Simulation summary

compound & space group & system & functional & remark & result & experimental value \\
\hline
Sn2SiS2Se4 & P3m1 & - & HISS & - & calculated smallest direct gap 1.635 eV & - \\
orthorhombic ZnSbP & #24 & - & r2SCAN+SOC & - & volume 22.6 Å³/atom & - \\
TaPdS2 & R-3m & - & AM05 & - & density of states within about 0.2 eV of the Fermi level 0.309 states/eV per atom; mean Fermi velocity 5.092 10⁵ m/s; Drude plasma energy (mean over directions) 3.538 eV; Drude plasma energy (in the basal plane) 4.028 eV; Drude plasma energy (along c) 2.259 eV; resistivity times mean free path, ρλ (mean over directions) 22.35 10⁻¹⁶ Ω m² & - \\
FeAu & P4/nmm & - & PBEsol & - & volume 14.3 Å³/atom & - \\
orthorhombic AgGaSeTe & #24 & - & vdW-DF3-opt2 & - & energy of formation -0.29 eV/atom & - \\
LiSb3O4Cl2 & Amm2 & +3% biaxial strain in the (100) plane, other dimensions held & PBEsol & without LO-TO splitting & top optical phonon 552 cm-1 & - \\
hexagonal RbAuTe & #194 & - & PBEsol+D3(BJ) & - & volume 30.7 Å³/atom & volume 32.81 Å³/atom (diffraction) \\
TaAgCu4 & F-43m & - & HSE06 & - & bulk modulus 159 GPa & - \\